* Ag2LiPd3Sc6 in No. 71: SevenNet-0 (machine-learned potential) average volume per atom 19.1 A^3/atom
* Mg3PBr3 in Pm: PBEsol+D3(BJ) (remark: doubtful) orientationally averaged effective hole mass (harmonic average) 0.603 m_e
* InAlN2 in Pmc21: DFT (PBEsol) average volume per atom 12.8 A^3/atom
* TaRb2SBr5 in No. 107: r2SCAN+rVV10 average volume per atom 31.1 A^3/atom
* TiSn2S3Se3 in No. 156: DFT-LDA (remark: without LO-TO splitting) highest optical phonon frequency at Γ 338 cm-1
* Bi2VSbO8 in I-4, at 5 GPa: r2SCAN+D3(BJ)-ATM calculated band gap Eg 2.53 eV
* Au2SrBa4S7O in No. 8: MACE-MPA-0 (machine-learned potential) enthalpy of formation -1.42 eV/atom
* Hg5Cd2Te7 in No. 160: DFT (PBEsol) polycrystalline shear modulus in the Voigt-Reuss-Hill approximation 14.00 GPa, Young's modulus (Voigt–Reuss–Hill average) 37.77 GPa, C11 64.94 GPa, C12 32.68 GPa, C13 28.07 GPa, C33 68.63 GPa
* ZnYAsO in No. 129: AM05 (remark: doubtful: it includes the strain energy of another functional's geometry) enthalpy of formation -1.85 eV/atom
* kesterite-type SnZnCu2Se4, under 4.5 GPa pressure: r2SCAN meta-GGA lattice constant a 5.585 angstrom, c-axis length 11.16 angstrom, density 5.985 g/cm³, mean nearest-neighbour distance 2.390 angstrom, d_min(Sn–first shell) 2.545 angstrom, first-shell Sn bond distance (max.) 2.545 angstrom; vs experiment: SnZnCu2Se4 (tetragonal, I-4): density = 5.671 g/cm³ (single crystal, grown by Bridgman method, X-ray density); SnZnCu2Se4 (I-4) at ambient pressure: a = 5.694, c = 11.353 Å (300 K, powder XRD)
* Sr2As in No. 139: MACE-MPA-0 (machine-learned potential) average volume per atom 33.5 A^3/atom
* WSTe in No. 160, under 1.5 GPa pressure: r2SCAN+D3(BJ) lattice constant a 3.332 angstrom, c-axis length 19.43 angstrom, density 9.159 g/cm³, mean nearest-neighbour distance 2.516 angstrom, d_min(Te–first shell) 2.704 angstrom, first-shell Te bond distance (max.) 2.704 angstrom